formula & symmetry & case & functional & remark & result & observed \\
\hline
NbTaS₄ & - & free-standing 2D crystal & r²SCAN & - & density of states within about 0.4 eV of the Fermi level 0.603 states/eV per atom; highest zone-centre vibration of the computed cell 391.7 cm⁻¹ & - \\
ZrTaNbN3 & Cm & - & r²SCAN & doubtful: it includes the strain energy of another functional's geometry & energy of formation -1.45 eV/atom & - \\
monoclinic AgPTe₃ & C2/m, #12 & - & PBE+D3 & doubtful: it relaxed to a cell whose proportions differ from the given one's by over 8% & calculated band gap 0.00 eV & - \\
rhombohedral BiSbTe₃ & R3m, #160 & free-standing 2D crystal, 2 layers & r²SCAN+D4 & doubtful & electron affinity 4.34 eV & - \\
(110)-oriented orthorhombic Cd₃SSe₂ surface & Cmc2₁, #36 & 12.7 Å film & LAK & doubtful: it includes the strain energy of another functional's geometry & surface energy 0.40 J/m2 & - \\
triclinic Bi₃AgNa₂S₆ & P1̄, #2 & V_Bi⁰ (site 1 of 2), 24-atom cell & r²SCAN & doubtful & net spin moment of the cell 0.916 μB & - \\
NiAs-type NiTe & P63/mmc & (10-10) surface, 6.9 Å film & WC & - & density of states within about 0.2 eV of the Fermi level 0.592 states/eV per atom & - \\
tetragonal Al₂InScN₄ & I4̄, #82 & Ge_In, 1 in 4 & GGA-PBE & - & substitution energy 1.19 eV & - \\
orthorhombic Sn₂PbBaO₆ & Amm2, #38 & V_Sn⁰, 30-atom cell & GGA-PBE & - & mean outward shift of the defect site's first shell of neighbours 0.170 Å; largest shift of a host atom 0.860 Å & - \\
Hf4CP4 & I4/mmm & - & PET-OMat-S+D3(BJ) (machine-learned potential) & doubtful: the cell is unstable against strain in DFT & elastic constant C44 2.69 GPa; Poisson's ratio (Hill average) 0.428 & - \\
rhombohedral Hf₄CN₃ & R3̄m, #166 & V_Hf⁰ (next to 3 C and 3 N), 32-atom cell, from the pure elements & GGA-PBEsol & - & defect formation energy 5.34 eV & - \\
(100)-oriented orthorhombic Ge₃Si₂C surface & Imm2, #44 & 3.6 Å film & LDA & - & calculated band gap 0.81 eV & - \\
TaS2 & R-3m & sheet, 5 layers & r²SCAN+rVV10 & - & work function 5.18 eV & TaS2 (P63/mmc): work function 5.6 eV \\
Pt2Mo-type VNi2 & Immm & (001) surface, 3.8 Å film & GGA-PBE & - & density of states within about 0.2 eV of the Fermi level 2.019 states/eV per atom & - \\
Pd₂Rh & - & (0001)-oriented film, about 14 Å thick ({111} on the underlying cubic axes), with Cu for the outermost Pd & GGA-PBE & - & net moment 0.28 μB/atom & - \\
Cd6Mg5HgS6Te6 & P31m & - & r²SCAN & - & volume 29.3 Å³/atom & - \\
trigonal Ge₃Si₃C₂ & P3m1, #156 & - & r²SCAN+D3(BJ) & - & density of states within about 0.4 eV of the Fermi level 0.237 states/eV per atom & - \\
NaBeAs & P63/mmc & - & BLYP & - & calculated band gap 1.35 eV & - \\
orthorhombic Ti₃NbSi₄ & Pmmm, #47 & Hf_Ti (site 1 of 3), under +1% of biaxial strain in the (001) plane (on the ordered crystal's own axes), 16.7% Hf & r²SCAN+rVV10 & - & density of states within about 0.4 eV of the Fermi level 0.527 states/eV per atom & - \\
Hg2SSe & P3m1 & (11-20) surface, 4.3 Å film & GGA-PBE & - & ionization energy 5.50 eV & - \\
tetragonal NiCoFe₂ & P4/mmm, #123 & - & GGA-PBE & - & net moment 1.91 μB/atom & - \\
(001)-oriented cubic PdSe₂ surface & Pa3̄, #205 & 6.3 Å film & GGA-PBEsol & - & density of states within about 0.2 eV of the Fermi level 0.246 states/eV per atom & - \\
hexagonal CuNi & P6̄m2, #187 & - & GGA-PBEsol & - & energy of formation 0.03 eV/atom & - \\
AgHf2N3 & R-3m & - & PET-OMAD-S (machine-learned potential) & - & bulk modulus 187 GPa & - \\
Ni2MnIn & Fm-3m & (110) surface, 4.3 Å film & GGA-PBEsol & doubtful: it includes the strain energy of another functional's geometry & surface energy 1.86 J/m2 & - \\
trigonal InBNSb & P3m1, #156 & - & rev-vdW-DF2 & - & lowest optical phonon at the zone centre (negative if imaginary) 64.44 cm⁻¹ & - \\
WMo5 & P2/m & (100) surface, 5.4 Å film & MACE-MPA-0 (machine-learned potential) & - & surface energy 3.21 J/m2 & - \\
(101)-oriented tetragonal InKTe₂ surface & I4/mcm, #140 & 11.4 Å film & rSCAN & - & ionization energy 5.07 eV & - \\
orthorhombic NbTaN₂ & Imm2, #44 & Hf_Ta, 1 in 9 & GGA-PBEsol & doubtful: it includes the strain energy of another functional's geometry & substitution energy -0.35 eV & - \\
orthorhombic AsP & Cmc2₁, #36 & - & rSCAN & doubtful: it includes the strain energy of another functional's geometry & energy of mixing from P and As in the Cmce structure 44.85 meV/atom & - \\
La3YAl4O12 & Im-3m & - & MACE-MPA-0 (machine-learned potential) & - & volume 10.9 Å³/atom & - \\
(100)-oriented orthorhombic NiPdGeSi surface & Pmn2₁, #31 & 6.8 Å film & GGA-PBEsol & - & density of states within about 0.2 eV of the Fermi level 0.430 states/eV per atom & - \\